HSE06 hybrid DFT run on cubic WIr₃ (Pm-3m), (111) surface, 6.7 Å thick film finished: density of states within about 0.2 eV of the Fermi energy = 0.434 states/eV per atom
HSE06 hybrid DFT run on rhombohedral Ni₂Sn₃ (R-3c) (remark: doubtful: it includes the strain energy of another functional's geometry) finished: formation energy from the elements = -0.18 eV atom⁻¹
r2SCAN meta-GGA run on orthorhombic ordered Si₀.₅Ge₀.₅O₂ (Cmmm) finished: calculated largest gap near E_F = 3.699 eV, calculated HOMO-LUMO energy gap ΔE_HL = 3.699 eV
DFT-LDA run on monoclinic CrAs₂ (C2/m), (100) surface, 7.6 Å thick film (remark: doubtful: it includes the strain energy of another functional's geometry) finished: surface energy σ = 1.42 J/m2
HSE06 hybrid DFT run on tetragonal Ga₂SnBi₂ (I4/mmm), Ge at the Sn position, substitution level 1/5 finished: substitutional energy = 0.34 eV
PET-OMAD-S (machine-learned potential) run on cubic Ir₂ZnGa (Fm-3m), neutral antisite Ir on the Zn sublattice, 32-site supercell, all Δμ = 0 relative to the elemental phases finished: ΔE_f = 1.62 eV
r2SCAN meta-GGA run on cubic Sc₃ZrO (Pm-3m), neutral vacant Zr site, 40-site supercell, all Δμ = 0 relative to the elemental phases finished: ΔE_f = 0.70 eV
DFT (PBEsol) run on SrAgO2 (C2/m), (110) surface, 20.0 Å film finished: surface energy σ = 1.34 J/m2
HSE06 hybrid DFT run on monoclinic ordered GeSe₀.₇₅Te₀.₂₅ (P2₁/m) finished: calculated min. direct gap = 1.173 eV, hole effective mass (harmonic mean over directions) = 0.432 m_e
HSE06 hybrid DFT run on orthorhombic ordered Cd₀.₇₅Zn₀.₂₅S₀.₇₅Se₀.₂₅ (Amm2), neutral interstitial Cd, 32-site supercell, all Δμ = 0 relative to the elemental phases finished: ΔE_f = 2.54 eV
PET-MAD-S 1.6 (machine-learned potential) run on Nb3Rh (Fm-3m), (110) surface, 4.5 Å film finished: surface energy σ = 2.36 J/m2
DFT-LDA run on tetragonal La₂H₅ (I4₁/amd), (110) surface, 7.8 Å thick film (remark: doubtful: it includes the strain energy of another functional's geometry) finished: surface energy σ = 1.01 J/m2
r2SCAN+rVV10 run on hexagonal YGaO₃ (P6₃cm), Re at the Ga position, substitution level 1/6 finished: substitutional energy = 4.05 eV
r2SCAN meta-GGA run on tetragonal MgPt₆Sn (P4/mmm), neutral vacant Pt site (next to 2 Mg, 8 Pt and 2 Sn), 32-atom simulation cell finished: average outward displacement of the defect's nearest neighbors = -0.051 Å, largest host-atom relaxation distance = 0.152 Å
r2SCAN+SOC run on BaAu2GaGe (Cmme), Cu substituting for Ga, 1 in 6 finished: density of states within about 0.4 eV of the Fermi energy = 0.476 states/eV per atom
PBEsol+U+SOC run on hexagonal PuCl₃ (P6₃/m), (0001) surface, 8.3 Å thick film finished: ionisation energy = 6.91 eV
r2SCAN meta-GGA run on tetragonal Hf₄RuRh₃ (I4/mmm), (100) surface, 9.0 Å thick film finished: E_vac − E_F = 4.18 eV
DFT (PBEsol) run on monoclinic ordered WGe₀.₅Si₁.₅ (P2₁/m), (010) surface, 9.1 Å thick film finished: surface energy σ = 2.36 J/m2
r2SCAN meta-GGA run on orthorhombic HfGe (Cmcm), (001) surface, 9.6 Å thick film finished: calculated E_g = 0.00 eV [measured: bulk HfGe (Pnma): band gap 0 eV (metallic, no gap)]
MS-PBEl run on KV2Br3Cl3 (Cm) finished: net magnetization = 0.56 μ_B/atom
vdW-DF3-opt2 run on tetragonal BSi₂As (I-42d), (110) surface, 9.0 Å thick film finished: E_vac − E_F = 4.74 eV
HISS run on triclinic PdFeCu₃Ni₂ (P1) finished: calculated E_g = 0.00 eV
r2SCAN meta-GGA run on cubic PbTe₂ (Pa-3), (001) surface, 15.3 Å thick film finished: ionisation energy = 4.44 eV
r2SCAN meta-GGA run on CePtSi (I41md), (100) surface, 4.1 Å film finished: avg. NN distance r_NN = 2.551 Å, film thickness measured between the outermost atomic centers = 2.997 Å, shortest interatomic distance = 2.363 Å
r2SCAN meta-GGA run on tetragonal Sr₃Al₂O₆ (I4/mmm), (101) surface, 7.4 Å thick film finished: surface energy σ = 1.04 J/m2
rev-vdW-DF2 run on orthorhombic In₃Al₃P₂As₄ (C222), neutral vacant Al site (next to 4 As), 24-site supercell, all Δμ = 0 relative to the elemental phases (remark: doubtful: it includes the strain energy of another functional's geometry) finished: ΔE_f = 3.51 eV
HSE06 hybrid DFT run on trigonal FeCo₂ (P-3m1) finished: calculated E_g = 0.00 eV
PET-OMAD-S (machine-learned potential) run on cubic Al₅S₈ (F-43m), C at the S position (3-fold site), substitution level 1/32 finished: substitutional energy = 1.62 eV
r2SCAN+D3(BJ) run on zinc-blende InSb (F-43m), Sr substituting for In, 1 in 16 (remark: doubtful) finished: total magnetic moment per cell = 0.000 Bohr magnetons, largest local spin magnetic moment μ_spin = 0.000 Bohr magnetons
r2SCAN meta-GGA run on orthorhombic MnFeNi₂ (Pmmm), (110) surface, 8.1 Å thick film (remark: not the ground state) finished: E_vac − E_F = 4.72 eV
r2SCAN meta-GGA run on Nb5Te4 (I4/m), Na substituting for Nb (12-fold site), 1 in 15 finished: substitutional energy = 2.02 eV
HISS run on chalcopyrite CuInS₂ (I-42d), W at the In position, substitution level 1/10 (remark: doubtful) finished: calculated largest gap near E_F = 0.944 eV [measured: undoped CuInS2 (chalcopyrite, I-42d): band gap 1.53 eV (300 K)]